First-principles data

* BeSnS$_2$ (space group Cm), 2D slab, layer count 4: HSE06@PBE calculated band gap 1.9 eV
* BiSbSe$_2$Te (space group R3m), 2D slab, number of layers: 1: SCAN calculated band gap 1.0 eV; vs experiment: bulk BiSbSe2Te (tetradymite solid solution, R-3m): band gap 0.3 eV (77 K, scanning tunneling spectroscopy)
* D019 SnNi$_3$, (0001)-oriented surface, film thickness 8.4 Å: RPBE (remark: doubtful) electronic DOS in a window of about ±0.2 eV centered on the Fermi energy 0.917 states/eV per atom
* InScO$_3$ (space group R32): hybrid DFT (HSE06) calculated band gap 4.5 eV
* In4P3Sb (space group P-43m), neutral In vacancy, 32-atom cell: DFT (PBEsol) (remark: doubtful) total magnetic moment per cell 0.464 Bohr magnetons, highest spin moment of any atom 0.031 Bohr magnetons
* SrPd2As2 (space group I4/mmm), Sn substituting for As, 1 in 10: rSCAN (remark: doubtful: it includes the strain energy of another functional's geometry) ΔE$_{sub}$ 0.3 eV
* Na$_2$K$_2$H$_4$SeS$_3$ (space group Cm): DFT (PBEsol) direction-averaged hole mass m$_h$ (harmonic mean) 0.857 m0
* TlF-I (space group P4/nmm), 2D slab, number of layers: 1: rev-vdW-DF2 electron effective mass m* 0.38 m0
* Al$_2$AgCo (space group P4mm): DFT (PBEsol) average volume per atom 14 Å^3/atom
* CdAl2Te4 (space group I41/amd), Ag substituting for Cd, 1 in 4: LAK (remark: doubtful: it includes the strain energy of another functional's geometry) ΔE$_{sub}$ 1.2 eV
* Mo$_3$NbN$_4$ (space group P-6m2), zirconium substitutional on niobium, sublattice concentration 1/4: DFT (PBEsol) ΔE$_{sub}$ -0.2 eV
* Fe$_2$ThCSi (space group Cmcm), (100)-oriented surface, film thickness 7.7 Å: r2SCAN+rVV10 (remark: doubtful: it includes the strain energy of another functional's geometry) specific surface energy 2.4 J m⁻²